Computed values

* MgHg2Zn3Te6 (P3m1), -1.2% uniaxial strain along [0001]: HSE06 lowest zone-center optical phonon frequency (negative if imaginary) 17.79 cm⁻¹
* Ta-Co compound Ta₃Co₅ (No. 65): TM V/N 12.9 A^3/atom
* Sc3Bi2Se (Immm): optB88-vdW ΔHf -1.05 eV per atom
* cubic calcium fluoride: evGW0@r2SCAN calculated lowest direct bandgap 11.57 eV; vs expt.: smallest direct gap 12.1 eV (far-UV reflectance)
* NbSiAs (No. 129): optB88-vdW calculated Eg 0.00 eV; vs expt.: band gap 0 eV (a metal, no gap)
* ordered Cd₀.₄Zn₀.₆Se₀.₂Te₀.₈ (No. 160): HISS calculated Eg 1.75 eV
* SnGe5Si2 (Cmm2): r²SCAN (remark: without LO-TO splitting) highest phonon wavenumber at q = 0 (without LO–TO splitting) 387 cm⁻¹
* GeSb₂Se₄ (No. 166): r2SCAN+rVV10 V/N 25.7 A^3/atom